Calculated properties

formula & symmetry & expt. & functional & average volume per atom [Å^3/atom] \\
\hline
tetragonal Rb$_2$HgO$_2$ & No. 139 & volume 24.20 Å³/atom (diffraction) & r²SCAN & 24.6 \\
cubic Pt$_2$Be & No. 225 & - & r²SCAN & 13.6 \\
tetragonal Ba$_2$RhH$_4$ & No. 139 & - & r2SCAN+rVV10 & 18.0 \\
tetragonal SrAu$_2$Ge$_2$ & No. 139 & volume 21.05 Å³/atom (diffraction) & r²SCAN & 21.4 \\